Computed values

LDA predicts that AgTcO4 in I4_1/a, no. 88 has an average volume per atom of 12.2 A^3/atom. In experiments on AgTcO4 (I41/a), the volume is 13.84 Å³/atom (100 K, diffraction).